- B2NSb, ultrathin sheet, +2.25% biaxial strain in its plane: PET-MAD-S 1.6 (machine-learned potential) (remark: without LO-TO splitting) ω_max(Γ) 1125 cm-1
- Hg2Be3Se3Te2 (space group Cm): HSE computed minimum vertical band gap 1.377 eV
- Np-Al compound NpAl3 (space group Pm-3m), +4.5% uniaxial strain along [110], other dimensions held: r²SCAN (remark: not the ground state) electronic density of states near the Fermi level (within about 0.2 eV) 0.522 states/eV per atom, average Fermi velocity 4.997 10⁵ m/s, spin polarization P close to the Fermi level 12.29 %, largest single-site spin moment (m_max) 3.673 Bohr magnetons, strain energy Es -28.42 meV/atom, axial stress under uniaxial loading (tensile positive) 4.508 GPa [experiment: NpAl3 (Pm-3m): ordered moment 1.3 μB (for Np, roughly, at a low temperature, by neutron diffraction and Mössbauer spectroscopy, on a polycrystal)]
- Ag-In-Sn compound Ag9InSn2 (space group P-6m2): WC electronic density of states near the Fermi level (within about 0.4 eV) 0.303 states/eV per atom
- KNaLiAg3P2 (space group R3m): r²SCAN median of the energy distribution of optical transitions 2.806 eV
- Hf5Ga2C3 (space group R-3m), -0.8% biaxial strain in the (10-10) plane: GGA-PBEsol electronic density of states near the Fermi level (within about 0.2 eV) 0.262 states/eV per atom, strain energy Es 2.298 meV/atom, mean in-plane stress (negative in compression) -2.964 GPa
- Mo-Nb-W compound Mo2NbW5 (space group Cmmm), on the lattice of Ta2NbW5: r²SCAN mean nearest-neighbour distance 2.770 angstrom, average distance from the Mo site to its 8 nearest neighbors 2.775 angstrom
- NbCrTi4Si2C8 (space group Pm): r²SCAN electronic density of states near the Fermi level (within about 0.4 eV) 0.209 states/eV per atom, spin polarization P close to the Fermi level 29.46 %
- C9H10As2 (space group P2_1): HSE06+D3 cell volume per atom 12 A^3/atom
- beta-O: rSCAN (remark: doubtful: the cells may be in different spin or electronic states, so their differences needn't come from the stated change) computed band gap Eg 2.9 eV
- cubic CsMnCl3, +3% biaxial strain in the (001) plane, other dimensions held: PET-OMat-S (machine-learned potential) strain energy Es 10.19 meV/atom, mean in-plane stress (negative in compression) 1.831 GPa
- MoTaS2Te2 (space group P-6m2): DFT-LDA electronic density of states near the Fermi level (within about 0.2 eV) 0.715 states/eV per atom
- K2MoOCl5 (space group I4mm), -3% uniaxial strain along [100], other dimensions held: HSE computed band gap Eg 2.5 eV
- Mg3CdHf4Pt6 (space group Pm): HISS (remark: doubtful: the gap is so narrow that the bands may be crossed or inverted) computed minimum vertical band gap 0.404 eV
- SrCu2GeS4 (space group P3_221), +4.5% uniaxial strain along [11-20]: GGA-PBEsol cell volume per atom 20 A^3/atom [experiment: unstrained SrCu2GeS4 (P32): volume 20.81 Å³/atom (diffraction)]
- wurtzite CdO, +1% uniaxial strain along [11-20]: PET-OMat-S (machine-learned potential) lowest optical-branch frequency at the BZ center (negative for an imaginary mode) 64.92 cm-1
- lanthanum manganese cobalt arsenide La2MnCo3As4 (space group P-4m2): r²SCAN a-axis lattice constant 4.207 angstrom, unit cell dimension c 9.860 angstrom, theoretical density 7.699 g cm⁻³, mean nearest-neighbour distance 2.565 angstrom
- C16H6N4O4 (space group P2_1), at 3 GPa: HSE06+D3(BJ) (remark: doubtful: the cell isn't fully relaxed; without LO-TO splitting) ω_max(Γ) 3349 cm-1
- W-Ni compound WNi7 (space group Fm-3m), +0.8% uniaxial strain along [111]: SevenNet-l3i5 (machine-learned potential) cell volume per atom 11 A^3/atom
- Co-Ga compound Co3Ga (space group Pm-3m), -1% biaxial strain in the (001) plane: OFR2 cell volume per atom 11 A^3/atom
- AgCuCl6 (space group R-3), at 3 GPa: r²SCAN a-axis lattice constant 5.892 angstrom, unit cell dimension c 16.28 angstrom, theoretical density 3.909 g cm⁻³, mean nearest-neighbour distance 2.324 angstrom, minimum first-shell coordination distance d_min of Cl 2.307 angstrom, maximum distance from Cl to its first-shell neighbors 2.445 angstrom
- lithium lutetium iron oxide LiLu2FeO6 (space group R-3), spins 120° spiral: HSE largest single-site spin moment (m_max) 2.644 Bohr magnetons, relative energy ΔE (FM start = 0) -0.955 meV per Fe atom
- CuFeBr2I2 (space group P1), -2% biaxial strain in the (010) plane: HSE maximum distance from Br to its first-shell neighbors 2.492 angstrom, out-of-plane strain normal to (010) 1.283 %
- Cu-Fe-Ni compound CuFeNi4 (space group Pmmm): r²SCAN net spin moment 0.9 Bohr magnetons per atom
- TlSnGaF6 (space group P3): r2SCAN+rVV10 hole effective mass mh* harmonically averaged over directions 2.897 m₀
- Sr-Au-In compound Sr2Au6In (space group Fm-3m): HSE12 computed band gap Eg 0.0 eV
- C26H10N4 (space group P-1), at 6 GPa: rVV10 (remark: doubtful: the cell isn't fully relaxed; without LO-TO splitting) ω_max(Γ) 3179 cm-1
- barium titanium selenide BaTiSe3 (space group P6_3/mmc), +2% uniaxial strain along [0001]: GGA-PBEsol electronic density of states near the Fermi level (within about 0.2 eV) 0.337 states/eV per atom, strain energy Es 2.559 meV/atom, axial stress under uniaxial loading (tensile positive) 1.759 GPa
- Cs2IrCl2Br4 (space group I4/mmm): r²SCAN a-axis lattice constant 7.355 angstrom, unit cell dimension c 10.98 angstrom, theoretical density 4.742 g cm⁻³, mean nearest-neighbour distance 2.712 angstrom
- molybdenum boride MoB (space group I4_1/amd), at 4 GPa: r²SCAN cell volume per atom 10 A^3/atom [experiment: MoB (I41/amd) at ambient pressure: volume 10.23 Å³/atom (diffraction)]
- magnesium zinc oxide Mg4Zn3O7 (space group R-3m): rigid-ion Morse (force field) cell volume per atom 9 A^3/atom
- magnesium titanium selenide Mg6TiSe8 (space group Fm-3m): SevenNet-l3i5 (machine-learned potential) enthalpy of formation -1.2 eV atom⁻¹